First-principles data

Q: What does DFT (PBEsol) give for Ti2MoAl3 (space group Cmmm)?
A: The N(E) within ~0.2 eV of EF is 0.670 states/eV per atom, the polycrystalline shear modulus in the Voigt-Reuss-Hill approximation is 72.18 GPa, the Hill Young's modulus EH is 184.7 GPa, the directionally averaged bare plasma frequency is 4.449 eV, the mean ρ0 × λ over crystal directions is 11.01 10⁻¹⁶ Ω m² and the Poisson's ratio from the Hill-averaged bulk and shear moduli is 0.279.

Task: estimate the DFT (PBEsol) result for CdLaAuGa (space group F-43m).
Answer: atomic volume 21.9 Å^3/atom

Q: What does DFT (PBEsol) give for chalcopyrite ZnGeP2 (space group I-42d) (+1.2% biaxial strain in the (001) plane)?
A: The calculated minimum direct band gap is 1.096 eV.
In experiments on unstrained ZnGeP2 (I-42d), the smallest direct gap is 2.39 eV (300 K, reflectance spectra).

Task: estimate the HSE06 hybrid DFT result for BaIrRhO6 (space group P312) (uniaxial strain ε = +1% along [0001]).
Answer: E_strain 0.388 meV per atom and applied uniaxial stress (σ > 0 for tension) 0.850 GPa

Task: estimate the HSE06 hybrid DFT result for C-type Lu2Si2O7.
Answer: calculated band gap 6.52 eV
In experiments on Lu2Si2O7 (C2/m), the optical gap is 7.15 eV (10 K, exciton peak in synchrotron VUV luminescence excitation).

Task: estimate the DFT (PBEsol) result for CaLaN4 (space group C2) (fixed SrLaN4 cell).
Answer: electrical resistivity at 300 K 27.3 μΩ cm

Task: estimate the vdW-DF3-opt2 result for RhCuAl2 (space group Fm-3m).
Answer: lowest zone-center optical phonon frequency (negative if imaginary) 131.7 cm-1

Q: What does SevenNet-l3i5 (machine-learned potential) give for YInTe2 (space group R-3m)?
A: The atomic volume is 35.6 Å^3/atom.